Simulation summary

When trigonal RuRhCo2 [P3m1, trigonal] (under biaxial strain of +1.5% in the (0001) plane, other dimensions fixed) is calculated with GGA-PBEsol, the magnetization M is 0.77 μ_B/atom.

We ran r²SCAN on hexagonal KZnP [P63/mmc, hexagonal] (biaxial ε∥ = +1%, (0001) plane) and found that its strain-induced change in total energy is 1.907 meV atom⁻¹ and its average in-plane normal stress (+ tensile, − compressive) is 1.511 GPa.

We ran rev-vdW-DF2 on In2B3As5 [Fmm2] (at 0.5 GPa) and found that its cell volume per atom is 20.9 Å³ per atom.

We ran DFT-LDA on a 2D form of ScGeGaTe4 (fixed ScGeSbTe4 cell) and found that its density of states N(E) averaged over approximately EF ± 0.2 eV is 0.403 states/eV per atom.

We ran MACE-MPA-0 (machine-learned potential) on tetragonal Ba2NbSnO6 [P4/mmm, tetragonal] and found that its bulk elastic modulus is 108 GPa.

When cubic TiO2 [Fd-3m, cubic] (biaxial ε∥ = +0.75%, (001) plane) is calculated with HSE, the theoretical lowest direct bandgap is 4.994 eV. Experimentally, unstrained TiO2 (anatase, I41/amd) has a smallest direct gap of 3.5 eV.

When cubic Cu3Co [Fm-3m, cubic] (fixed Cu3Al cell) is calculated with r²SCAN, the density of states N(E) averaged over approximately EF ± 0.2 eV is 0.431 states/eV per atom, the Fermi velocity averaged over the Fermi surface is 7.744 10⁵ m/s, the spin polarization near EF is -31.47 % and the maximum local spin moment is 1.962 Bohr magnetons.

When rhombohedral Cd5SeTe4 [R3m, rhombohedral] (biaxial ε∥ = -0.8%, (0001) plane) is calculated with GGA-PBE, the cell volume per atom is 34.9 Å³ per atom.

We ran DFT-LDA on CdCuO2 [R3m] (+0.5% uniaxial strain along [0001]) and found that its density of states N(E) averaged over approximately EF ± 0.2 eV is 0.817 states/eV per atom, its Fermi velocity averaged over the Fermi surface is 1.902 10⁵ m/s and its maximum local spin moment is 0.000 Bohr magnetons.

When tetragonal Mn2V2GeSi [P4mm, tetragonal] is calculated with GGA-PBEsol (remark: not the ground state), the magnetization M is 0.49 μ_B/atom.

When hexagonal CSi5 [P-6m2, hexagonal] is calculated with GGA-PBEsol, the cell volume per atom is 16.5 Å³ per atom.

We ran GGA-PBE on LiH2OCl [Cmcm] (-0.75% biaxial strain in the (100) plane) and found that its cell volume per atom is 11.4 Å³ per atom. Experiment gives unstrained LiH2OCl (Cmcm) a volume of 11.10 Å³/atom (diffraction).

We ran optB86b-vdW on Ba3Y2O6 [I4/mmm] and found that its theoretical lowest direct bandgap is 2.607 eV.

We ran DFT-LDA on CrGeO3 [R-3] (remark: doubtful: the gap is so narrow that the bands may be crossed or inverted) and found that its theoretical energy gap is 0.07 eV.

When W2Se3Te [P3m1] (-1% uniaxial strain along [11-20]) is calculated with optB88-vdW, the directionally averaged hole effective mass (harmonic mean) is 1.022 m_e, the strain-induced change in total energy is 1.153 meV atom⁻¹ and the uniaxial tensile stress (negative in compression) is -1.636 GPa.

We ran HSE on cuprite (Cu2O) and found that its theoretical lowest direct bandgap is 1.948 eV. Experimentally, it has a band gap of 2.1 eV (298 K).